Calculated properties

Compound, Space group, Case, Theory, Remark, Vacuum work function [eV], experiment
WReS₄, "Cm, no. 8", "free-standing 2D crystal, 2 layers", DFT (LDA), -, 4.52, -
4Hc-TaSe2, P63mc, "sheet, 4 layers", PBE+D3(BJ), -, 5.42, "TaSe2 (P63/mmc): work function = 5.5 eV (film, 4 layers, in-situ ultraviolet photoemission)"
HfSnSe₄, "P2/m, no. 10", "free-standing 2D crystal, 1 layer", rev-vdW-DF2, -, 6.02, -
ScAl2In3N6, C2/m, "(010) surface, 14.1 Å film", vdW-DF2, -, 4.91, -
(100)-oriented YNi₂Si₂ surface, "I4/mmm, no. 139", 3.9 Å film, DFT-r2SCAN, -, 4.29, -
CoAl, P63/mmc, "(10-10) surface, 7.0 Å film", DFT-PBEsol, "doubtful: the cells may differ in a second way, such as a distortion that only some of them made, so their differences needn't come from the stated change", 4.45, -
(100)-oriented RuCoGeSi surface, "P2₁, no. 4", 9.3 Å film, DFT-PBE, -, 4.43, -
(010)-oriented Ta₂NbN₃ surface, "Imm2, no. 44", 13.5 Å film, PW91, -, 4.30, -
MgZnO2, Cmmm, "(010) surface, 11.6 Å film", DFT-PBE, -, 5.15, -
TaTi₂Se₆, -, free-standing 2D crystal, DFT-PBEsol, -, 5.03, -
(100)-oriented Sc₃In₂N₅ surface, "C2/m, no. 12", 9.2 Å film, DFT-PBEsol, -, 5.18, -
(001)-oriented fcc Fe surface, -, 14.0 Å film, DFT-PBEsol, not the ground state, 4.53, "Fe (γ, Fm-3m): work function = 4.68 eV (photoelectric)"
ZrTe₂, "P3̄m1, no. 164", "free-standing 2D crystal, 3 layers", DFT-r2SCAN, -, 5.00, -
(010)-oriented ZrTiSi₂ surface, "P2₁/m, no. 11", 3.7 Å film, BLYP, -, 3.38, -
(010)-oriented ZrTiNbN₃ surface, "Imm2, no. 44", 4.4 Å film, DFT-PBEsol, -, 2.80, -
(110)-oriented Hf₂PtCu surface, "P4/mmm, no. 123", 4.7 Å film, optB88-vdW, -, 4.29, -